Formula	Space group	Case	Functional	Remark	Result	expt.
IrAu2Zn5	I4/mmm	-	DFT (PBEsol)	-	incompressibility 156 GPa	-
PdTa2Te6	C2/m	sheet, 1 layer	HSE06 hybrid DFT	-	E_vac − E_F 4.84 eV	-
Sc2Co3Al	P6_3/mmc, hexagonal	(10-10) facet, film thickness 8.7 Å	HSE06 hybrid DFT	doubtful	electronic DOS in a window of about ±0.2 eV centered on the Fermi energy 0.403 states/eV per atom; spin polarization near E_F 5.25 %	-
ZrSnSe4	Imm2, orthorhombic	two-dimensional structure, 1L	rVV10	-	cleaving energy 0.39 J m⁻²	-
Ti3Mo2	R-3m	-	DFT (PBEsol)	-	softest optical mode frequency at q = 0 (negative if unstable) 152.6 cm^-1	-
dolomite-type BaB2SnO6	-	Ga incorporated on the Sn sublattice (Ga_Sn), 1 out of 4	HSE06 hybrid DFT	-	theoretical widest DOS gap near the Fermi level E_F 5.183 eV; theoretical HOMO-LUMO gap 0.273 eV; total magnetization of the cell 1 μ_B; highest spin magnetic moment among all atomic sites 0.101 μ_B	-
Cr3Si-type Nb3Rh	-	-	OFR2	-	electronic DOS in a window of about ±0.4 eV centered on the Fermi energy 0.888 states/eV per atom	-
InAl5As6	C2, monoclinic	neutral In-site vacancy (V_In), calculated in a cell of 48 atoms	HISS	-	theoretical widest DOS gap near the Fermi level E_F 1.138 eV; theoretical HOMO-LUMO gap 0.890 eV; total magnetization of the cell 3 μ_B; highest spin magnetic moment among all atomic sites 0.347 μ_B	-
Mg14ZrAl	Amm2, orthorhombic	Cd incorporated on the Mg sublattice (Cd_Mg) (site 7 of 7), Cd doping level: 7.14%	DFT (PBEsol)	-	electronic DOS in a window of about ±0.4 eV centered on the Fermi energy 0.468 states/eV per atom	-
Fr3HF2	P-3m1	-	HSE06 hybrid DFT	-	atomic volume 31.4 Å³ per atom	-
NaSr2Ta3O9	P-3m1, trigonal	neutral Sr antisite on the Ta site (Sr_Ta) (site 1 of 2), 45-atom cell, μ_i = μ_i(pure element)	DFT (PBEsol)	doubtful	defect formation energy 0.79 eV	-
Ba8Pd3P	R-3m, rhombohedral	S incorporated on the P sublattice (S_P), 1 out of 4	DFT (PBEsol)	-	energy of substitution -1.71 eV	-
silver gallium oxide (AgGaO2)	Pna2_1, orthorhombic	-	HSE06 hybrid DFT	-	theoretical VBM–CBM gap 1.86 eV	band gap = 2.2 eV (powder)
Y6As2PS3	P-1, triclinic	-	r2SCAN+D3(BJ)-ATM	-	electronic DOS in a window of about ±0.4 eV centered on the Fermi energy 0.296 states/eV per atom	-
WRuNiSi3	R3m	(11-20) surface, 5.8 Å film	r2SCAN meta-GGA	-	E_vac − E_F 4.66 eV	-
BaPt2Zn4	-	thin film exposing the (100) face, ~8 Å thick, indexed on the ordered crystal's axes, outermost Zn replaced by Mg	GAM	-	E_vac − E_F 3.33 eV	-